DFT results

alpha-quartz silicon(IV) oxide (P3221, No. 154); HSE; calculated smallest valence-to-conduction band gap at the same k-point 7.877 eV [experiment: SiO2 (P42/mnm): optical gap 8.75 eV (single crystal, 290 K, optical absorption threshold)]
(010) PdAuSn8 surface (C222, No. 21), film thickness 11.6 Å; GGA-PBE; work function φ 4.13 eV